Computed values

Formula & Symmetry & Case & Functional & Remark & Result & expt. \\
\hline
wurtzite HgTe & P63mc & - & WC & - & atomic volume 34.7 Å^3/atom & HgTe (F-43m): volume = 33.50 Å³/atom (diffraction) \\
BiLiS$_2$ & Amm2, orthorhombic & - & GGA-PBEsol & - & atomic volume 22.0 Å^3/atom & - \\
ScGaAlN3 & P3m1 & - & MACE-MPA-0+D3(BJ) (machine-learned potential) & - & atomic volume 9.7 Å^3/atom & - \\
pyrite-type magnesium ditelluride & Pa-3, cubic & -0.75% equibiaxial strain in (111) & PET-OMat-S+D3(BJ) (machine-learned potential) & - & energy relative to the unstrained structure 0.921 meV/atom; average in-plane stress (tensile positive) -0.695 GPa & - \\
hexagonal NiMnGe & P6$_3$/mmc, hexagonal & under uniaxial strain of -1.5% in the [1-100] direction & MACE-MPA-0 (machine-learned potential) & - & energy relative to the unstrained structure 1.792 meV/atom; applied uniaxial stress (σ > 0 for tension) -2.999 GPa & - \\
TiIn & P4/mmm & - & GGA-PBE & - & N(E) within ~0.2 eV of E$_F$ 0.832 states/eV per atom; average Fermi velocity 3.586 10⁵ m/s & - \\
cubic PbTiO3 & Pm-3m & - & PBE+U & - & atomic volume 12.7 Å^3/atom & PbTiO3 (P4mm): volume = 12.62 Å³/atom (298 K, diffraction) \\
hexagonal nickel(II) telluride & - & +1% equibiaxial strain in (0001) & GGA-PBEsol & - & lowest zone-center optical phonon frequency (negative if imaginary) 88.56 cm⁻¹ & - \\
NbTaO$_5$ & Cmcm, orthorhombic & - & vdW-DF-cx & doubtful: it includes the strain energy of another functional's geometry & heat of formation -2.71 eV per atom & - \\
ReWTe$_4$ & P-6m2, hexagonal & with the lattice vectors of TiReTe$_4$ & GGA-PBE & - & N(E) within ~0.2 eV of E$_F$ 0.450 states/eV per atom & - \\
Cr$_2$SbTe & P-6m2, hexagonal & -2.4% equibiaxial strain in (0001) & r²SCAN+rVV10 & - & magnetic moment per atom 1.75 μ_B/atom & - \\
B2 CoFe & Pm-3m & - & GGA-PBE & doubtful: it includes the strain energy of another functional's geometry & total energy with respect to the C2/m structure -220.7 meV/atom & - \\
Mo$_2$Ta$_2$S$_5$Se$_3$ & Pm, monoclinic & - & GGA-PBEsol & doubtful & N(E) within ~0.4 eV of E$_F$ 0.454 states/eV per atom & - \\
Sn$_5$Li$_{13}$ & P-3m1, trigonal & at 6 GPa & GGA-PBEsol & - & atomic volume 15.2 Å^3/atom & Sn5Li13 (P-3m1) at ambient pressure: volume = 18.20 Å³/atom (diffraction) \\
AlRu$_2$Mo & Fm-3m, cubic & - & GGA-PBEsol & without LO-TO splitting & maximum zone-center phonon frequency (no LO-TO splitting) 319 cm⁻¹ & - \\
SnInAg$_2$ & Cmmm, orthorhombic & +2% biaxial strain in (010), no Poisson relaxation & r²SCAN+rVV10 & doubtful & N(E) within ~0.2 eV of E$_F$ 0.301 states/eV per atom & - \\